Simulation summary

- VNbCSi [No. 160], -1% equibiaxial strain in (0001): PBE lattice constant a 3.011 Å, lattice constant c 19.66 Å, density 5.936 g/cm³, mean distance to the nearest neighbour 2.222 Å, shortest distance from Si to its first shell of neighbours 2.673 Å, longest distance from Si to its first shell of neighbours 3.011 Å
- platinum (Pt) [No. 225]: WC density of states within about 0.2 eV of the Fermi level 1.818 states/eV per atom, mean Fermi velocity 4.241 10⁵ m/s
- KSbO₂S [No. 99]: LDA (remark: doubtful) density of states within about 0.2 eV of the Fermi level 0.318 states/eV per atom
- RuNiAgAl [No. 216]: SevenNet-0 (machine-learned potential) lowest optical phonon at the zone centre (negative if imaginary) 109.1 cm⁻¹
- LiPdAl₂ [No. 225]: r²SCAN (remark: without LO-TO splitting) top optical phonon 442 cm-1
- CuScO2 [P4/mmm], at 12 GPa: PET-MAD-S 1.6 (machine-learned potential) volume 9.7 Å³/atom; vs lab value: CuScO2 (P63/mmc) at ambient pressure: volume 12.79 Å³/atom (250 K, diffraction)
- Ti₂Si₃C₅ [No. 160], -2.4% equibiaxial strain in (0001): r²SCAN volume 11.0 Å³/atom
- lead(II) oxide (PbO), freestanding sheet, strained -0.5% along both in-plane axes: AM05 (remark: without LO-TO splitting) top optical phonon 475 cm-1